DFT results

Pd5PbSb (P4/mmm)
functional: PET-OMAD-S (machine-learned potential)
remark: without LO-TO splitting
highest phonon wavenumber at q = 0 (without LO–TO splitting): 209 cm⁻¹

C4Br4S3 (P-1)
functional: PET-MAD-S 1.6+D3(BJ) (machine-learned potential)
remark: without LO-TO splitting
highest phonon wavenumber at q = 0 (without LO–TO splitting): 1354 cm⁻¹

dicalcium nitride (R-3m)
functional: HSE06+D3(BJ)
remark: without LO-TO splitting
highest phonon wavenumber at q = 0 (without LO–TO splitting): 434 cm⁻¹

CsNa2P (Fm-3m)
functional: r2SCAN
remark: without LO-TO splitting
highest phonon wavenumber at q = 0 (without LO–TO splitting): 135 cm⁻¹

Cs2MgSnS4 (I-42m)
functional: r2SCAN
remark: without LO-TO splitting
highest phonon wavenumber at q = 0 (without LO–TO splitting): 359 cm⁻¹

HfTiSn4Al6 (I-42m)
functional: PBEsol
remark: without LO-TO splitting
highest phonon wavenumber at q = 0 (without LO–TO splitting): 302 cm⁻¹

ordered Ge0.5Si0.5O2 (P-42_1m), -1.6% (100) biaxial strain
functional: PBEsol
remark: without LO-TO splitting
highest phonon wavenumber at q = 0 (without LO–TO splitting): 887 cm⁻¹

Ru4PtCu3Al8 (Amm2)
functional: PET-OMat-S (machine-learned potential)
remark: without LO-TO splitting
highest phonon wavenumber at q = 0 (without LO–TO splitting): 387 cm⁻¹

CoPt4Zn (P4/mmm)
functional: rVV10
remark: without LO-TO splitting
highest phonon wavenumber at q = 0 (without LO–TO splitting): 234 cm⁻¹

TiTa2Mo (F-43m)
functional: PET-OMat-S (machine-learned potential)
remark: without LO-TO splitting
highest phonon wavenumber at q = 0 (without LO–TO splitting): 213 cm⁻¹

CsKCa2P2 (P4mm)
functional: PET-OMat-S (machine-learned potential)
remark: without LO-TO splitting
highest phonon wavenumber at q = 0 (without LO–TO splitting): 236 cm⁻¹

Ba2LaSbO6 (R-3)
functional: PBEsol
remark: without LO-TO splitting
highest phonon wavenumber at q = 0 (without LO–TO splitting): 708 cm⁻¹

LiLaSe2 (R-3m)
functional: PBEsol
remark: without LO-TO splitting
highest phonon wavenumber at q = 0 (without LO–TO splitting): 244 cm⁻¹

Na3BrI2 (Imm2)
functional: PET-OMAD-S (machine-learned potential)
remark: without LO-TO splitting
highest phonon wavenumber at q = 0 (without LO–TO splitting): 168 cm⁻¹

Zn2InAs2 (I4/mmm)
functional: PET-OMAD-S (machine-learned potential)
remark: without LO-TO splitting
highest phonon wavenumber at q = 0 (without LO–TO splitting): 191 cm⁻¹

CoPdSn2 (P-3m1)
functional: PBEsol
remark: without LO-TO splitting
highest phonon wavenumber at q = 0 (without LO–TO splitting): 234 cm⁻¹

Hg4SiGe3 (R3m)
functional: PET-OMat-S (machine-learned potential)
remark: without LO-TO splitting
highest phonon wavenumber at q = 0 (without LO–TO splitting): 386 cm⁻¹

MnB2 (P6/mmm)
functional: r2SCAN
remark: not the ground state; doubtful; without LO-TO splitting
highest phonon wavenumber at q = 0 (without LO–TO splitting): 627 cm⁻¹

Hf5C4P (Immm)
functional: PBEsol
remark: without LO-TO splitting
highest phonon wavenumber at q = 0 (without LO–TO splitting): 623 cm⁻¹

4H-zinc sulfide (P6_3mc)
functional: PBEsol
remark: without LO-TO splitting
highest phonon wavenumber at q = 0 (without LO–TO splitting): 338 cm⁻¹
lab value: ZnS (F-43m): highest zone-centre phonon = 276.9 cm⁻¹ (inelastic neutron scattering at room temperature)

InGeSb (R3m)
functional: PET-OMat-S (machine-learned potential)
remark: without LO-TO splitting
highest phonon wavenumber at q = 0 (without LO–TO splitting): 169 cm⁻¹

Li9NSe3 (Pm-3m)
functional: MACE-MPA-0+D3(BJ) (machine-learned potential)
remark: without LO-TO splitting
highest phonon wavenumber at q = 0 (without LO–TO splitting): 566 cm⁻¹

ordered IrGa0.2Al0.8 (P4/mmm)
functional: HSE06
remark: without LO-TO splitting
highest phonon wavenumber at q = 0 (without LO–TO splitting): 451 cm⁻¹

Nb3Cr2Mo3 (Immm)
functional: PBEsol
remark: without LO-TO splitting
highest phonon wavenumber at q = 0 (without LO–TO splitting): 296 cm⁻¹

Co2AuSn (P4/mmm), +2% (100) biaxial strain
functional: r2SCAN
remark: doubtful; without LO-TO splitting
highest phonon wavenumber at q = 0 (without LO–TO splitting): 208 cm⁻¹

GdRuGe2 (P21/m)
functional: MACE-MPA-0 (machine-learned potential)
remark: without LO-TO splitting
highest phonon wavenumber at q = 0 (without LO–TO splitting): 281 cm⁻¹

C8H7NO2 (P2_1), under 0.5 GPa
functional: r²SCAN+D3(BJ)
remark: without LO-TO splitting
highest phonon wavenumber at q = 0 (without LO–TO splitting): 3415 cm⁻¹

Hf6GaSi (P-6m2)
functional: PET-OMAD-S (machine-learned potential)
remark: without LO-TO splitting
highest phonon wavenumber at q = 0 (without LO–TO splitting): 241 cm⁻¹

ScSbGa2O6 (R3)
functional: MACE-MPA-0 (machine-learned potential)
remark: without LO-TO splitting
highest phonon wavenumber at q = 0 (without LO–TO splitting): 666 cm⁻¹

Au3Sn (I4/mmm)
functional: PBEsol
remark: without LO-TO splitting
highest phonon wavenumber at q = 0 (without LO–TO splitting): 128 cm⁻¹

Sn2Pb3S2Se3 (R3m)
functional: PET-OMat-S (machine-learned potential)
remark: without LO-TO splitting
highest phonon wavenumber at q = 0 (without LO–TO splitting): 210 cm⁻¹

AuBiOS (Cmme)
functional: MACE-MPA-0 (machine-learned potential)
remark: without LO-TO splitting
highest phonon wavenumber at q = 0 (without LO–TO splitting): 404 cm⁻¹